DFT results

Formula & Space group & System & expt. & Functional & Remark & Result \\
\hline
triclinic CaAg₂SiSeS₃ & P1 & - & - & TM & doubtful: it relaxed to a cell whose proportions differ from the given one's by over 8% & formation energy -0.8 eV/atom \\
Ta2V2CN3 & Pm & - & - & MACE-MPA-0 (machine-learned potential) & - & bulk modulus 302 GPa \\
hexagonal WC & P-6m2 & applied [0001]–[11-20] shear of +2.25% & - & GGA-PBEsol & without LO-TO splitting & highest zone-center phonon frequency 641 cm-1 \\
δ-Pd2Al3 & P-3m1 & at 1.5 GPa & - & HSE & - & lowest optical phonon at the zone centre (negative if imaginary) 151.7 cm⁻¹ \\
monoclinic CsZnSbBr₄Cl₂ & C2 & - & - & r²SCAN & - & density 3.547 g/cm³; mean distance to the nearest neighbour 2.672 Å; lattice constant a 6.753 Å; lattice constant b 12.24 Å; lattice constant c 8.072 Å; β of the conventional cell 94.53 ° \\
EuAgSF & P4/nmm & - & - & r²SCAN & - & formation energy -2.2 eV/atom \\
rhombohedral CsBrCl₂ & R-3m & - & - & GGA-PBEsol & - & lowest optical phonon at the zone centre (negative if imaginary) 53.09 cm⁻¹; mean electronic relative permittivity 3.440; long-wavelength refractive index (mean over directions) 1.855; birefringence (extraordinary less ordinary index) 0.569 \\
Ba2AuP & R-3m & - & - & GGA-PBEsol & - & volume 35 Å³/atom \\
Ag4Zn2Ge & Cmmm & - & - & HSE & - & formation energy 0.1 eV/atom \\
monoclinic hafnium selenide (HfSe₂) & P2₁/c & - & HfSe2 (phase not stated): band gap = 1.13 eV (single crystal, 298 K, indirect, E perpendicular to c, optical transmission) & HSE & - & calculated band gap 1.2 eV \\
tetragonal BaAl₄Ge₂Si & P4/mmm & - & - & HSE & - & calculated band gap 0.0 eV \\
Y2PdAg & P4/mmm & - & - & GGA-PBEsol & - & density of states within about 0.2 eV of the Fermi level 0.767 states/eV per atom; mean Fermi velocity 5.209 10⁵ m/s; shear modulus (Hill average) 28.81 GPa; Young's modulus (Hill average) 77.75 GPa; elastic constant C11 118.8 GPa; elastic constant C12 71.41 GPa \\
tetragonal lanthanum platinum germanide (LaPtGe₃) & I4mm & - & - & GGA-PBEsol & - & volume 20 Å³/atom \\
triclinic Pt₁₀SiGe & P-1 & - & - & r2SCAN+SOC & - & calculated band gap 0.0 eV \\
monoclinic indium gallium aluminum antimonide (In₃GaAlSb₅) & Cm & - & - & r²SCAN & - & hole mass (harmonic mean over directions) 0.065 m_e \\
tetragonal lithium lanthanum aluminum oxide (Li₂LaAlO₄) & I-42m & - & - & optB88-vdW & - & calculated band gap 4.5 eV \\
TaNb2Mo3 & P4/mmm & - & - & PET-MAD-S 1.6 (machine-learned potential) & without LO-TO splitting & highest zone-center phonon frequency 222 cm-1 \\
SrAgGaGe2 & I-4m2 & - & - & r²SCAN & - & lowest optical phonon at the zone centre (negative if imaginary) -53.13 cm⁻¹ \\
tetragonal Be₂PbSiP₄ & I-4 & - & - & GGA-PBEsol & - & elastic constant C33 132.2 GPa; elastic constant C44 64.20 GPa; Poisson's ratio (Hill average) 0.237; longitudinal speed of sound in a polycrystal 5.971 km/s; transverse speed of sound in a polycrystal 3.507 km/s; elastic Debye temperature 438.8 K \\
trigonal strontium calcium sulfide (Sr₂CaS₃) & P-3m1 & - & - & SCAN & - & calculated smallest direct gap 3.436 eV \\
monoclinic SiMoO₅ & C2/c & - & - & SevenNet-0 (machine-learned potential) & - & elastic Debye temperature 445.9 K \\
orthorhombic Al₂NP & Pmc2₁ & (010) plane strained biaxially by -3%, remaining dimensions unchanged & - & HSE & - & calculated band gap 1.3 eV \\
orthorhombic Ti₂CSi & Pmn2₁ & - & - & GGA-PBEsol & - & formation energy -0.6 eV/atom \\
NaCl-type InP & - & (110) plane strained biaxially by +1% & unstrained InP (F-43m): volume = 25.03 Å³/atom (diffraction) & CHGNet 0.3.0 (machine-learned potential) & - & volume 21 Å³/atom \\
SnGe2Si5 & Pmm2 & - & - & LDA & - & formation energy 0.1 eV/atom \\
monoclinic Cu₂B₂STe₃ & C2 & - & - & LDA & - & volume 19 Å³/atom \\
YRhAu2 & P4/mmm & - & - & HSE & - & bulk modulus 139 GPa \\
tetragonal TiCuGeSi & P4/nmm & - & - & HSE & - & calculated band gap 0.0 eV \\
Er3InO & Pm-3m & - & - & GGA-PBEsol & - & volume 21 Å³/atom \\
cubic V-W compound VW₃ & Fm-3m & - & - & MACE-MPA-0 (machine-learned potential) & - & volume 15 Å³/atom \\
Sc3Y2N5 & I4/mmm & - & - & r²SCAN & - & hole mass (harmonic mean over directions) 0.362 m_e \\
tetragonal Cs₂SrCaI₂Br₄ & I4/mmm & in the unit cell of Cs₂SrMnI₂Br₄ & - & HSE & - & mean distance to the nearest neighbour 3.094 Å; mean distance from the Ca site to its 6 nearest neighbours 2.868 Å \\